First-principles data

Calculations on Pd4Pt3Cu4 (space group C2/m) with DFT-r2SCAN yield a calculated bandgap energy of 0.00 eV.

With DFT-r2SCAN, we obtain for K2Au2SnS4 (space group C222) a mass per unit volume of 4.87 g/cm³, a decomposition energy ΔEd (compound minus competing phases) of 51 meV/atom and a cohesive energy (E_coh) of 3.38 eV per atom. When K2Au2SnS4 (triclinic, P-1) is measured, the density is 4.941 g/cm³ (X-ray density from lattice parameters).

With DFT-r2SCAN, we obtain for double perovskite MoMgSr2O6 (space group I4/m, #87) a calculated min. direct gap of 2.59 eV. Measurements on it find a band gap of 2.7 eV (powder, diffuse reflectance).

With DFT-HSE06, we obtain for CsTaB2O6 (space group Cm) a calculated min. direct gap of 5.29 eV.

Calculations on Au3CuS2 (space group R-3m, #166) with r2SCAN+rVV10 yield a heat of formation of -0.05 eV per atom.

Calculations on Li2CaTiO4 (space group Pc) with r2SCAN+U yield a volume of 12.5 Å^3/atom.

With r2SCAN+U, we obtain for LiCo2F5 (space group I41/amd) a volume of 13.0 Å^3/atom.

With DFT-PBE, we obtain for NdTa3S6 (space group R32) a heat of formation of -1.39 eV per atom.

With r2SCAN+rVV10, we obtain for BiInGe3Te5 (space group R3m) a mass per unit volume of 6.73 g/cm³, a decomposition energy ΔEd (compound minus competing phases) of 87 meV/atom, a cohesive energy (E_coh) of 3.11 eV per atom and a D(EF) of 0.00 per eV per atom.

With DFT-HSE06, we obtain for LiAsSe2 (space group Cc, #9) a calculated bandgap energy of 1.28 eV. As measured, LiAsSe2 (Cc) has a band gap of 1.11 eV (powder).

Calculations on Rh4Ti2ScSb (space group P4/mmm, #123) with DFT-r2SCAN yield a heat of formation of -0.79 eV per atom.

Calculations on NbCrO4 (space group Cmmm, #65) with r2SCAN+U+rVV10 yield a heat of formation of -2.72 eV per atom.

Calculations on NiCsBr3 (space group P63/mmc, #194) with r2SCAN+U+rVV10 yield a heat of formation of -1.27 eV per atom.

With DFT-PBE, we obtain for VTaTiO6 (space group P42nm, #102) a maximum on-site magnetic moment of 1.34 μB, a μ0M of 0.24 T, an absolute spin polarisation at the Fermi level of 100 % and an energy gain of the FM state over the most stable alternative spin configuration of 19 meV per magnetic atom.

Calculations on K3FeO5 (space group I4/mcm) with r2SCAN+U yield a volume of 16.9 Å^3/atom.

With r2SCAN+U, we obtain for FeSbO4 (space group P21212, #18) a maximum on-site magnetic moment of 3.94 μB, a μ0M of 0.00 T and an energy gain of the FM state over the most stable alternative spin configuration of -120.2 meV per magnetic atom.

With DFT-r2SCAN, we obtain for ScTaOs2 (space group P4/mmm) a heat of formation of -0.59 eV per atom.

With DFT-HSE06, we obtain for ferroelectric TaLiO3 a calculated min. direct gap of 5.45 eV. Experimentally, it has a smallest direct gap of 4.9 eV (298 K).

With DFT-HSE06, we obtain for Lu2NaHF6 (space group I-4, #82) a magnetic moment per atom of 0.00 μB per atom.

With DFT-r2SCAN, we obtain for La2BeSi3O10 (space group P32) a calculated bandgap energy of 5.32 eV.

Calculations on GdSrH4 (space group P4/mmm, #123) with DFT-r2SCAN (remark: the magnetic order is undecided) yield a magnetic moment per atom of 0.00 μB per atom.

With HSEsol, we obtain for Sr3KGeCl3 (space group I4mm, #107) a volume of 30.4 Å^3/atom.

Calculations on KAgF4 (space group I4/mcm) with DFT-r2SCAN yield a calculated bandgap energy of 2.20 eV.

With DFT-r2SCAN, we obtain for In2Zr15Sc3 (space group Pm, #6) a maximum on-site magnetic moment of 0.38 μB, a μ0M of 0.03 T, an absolute spin polarisation at the Fermi level of 9 % and an energy gain of the FM state over the most stable alternative spin configuration of 2 meV per magnetic atom.